DFT results

Within r²SCAN, the Al5Cu6 (041) surface in No. 65 is found to have a specific surface energy of 1.12 J/m^2.
CaRb2H4 in No. 139 was studied in an estimate of Ce³⁺'s light (PBEsol ΔSCF and a learned potential's force constants), where its estimated Ce³⁺ Stokes shift equals 0.32 eV and its estimated bandwidth of each component of the Ce³⁺ emission doublet at 300 K equals 341 meV.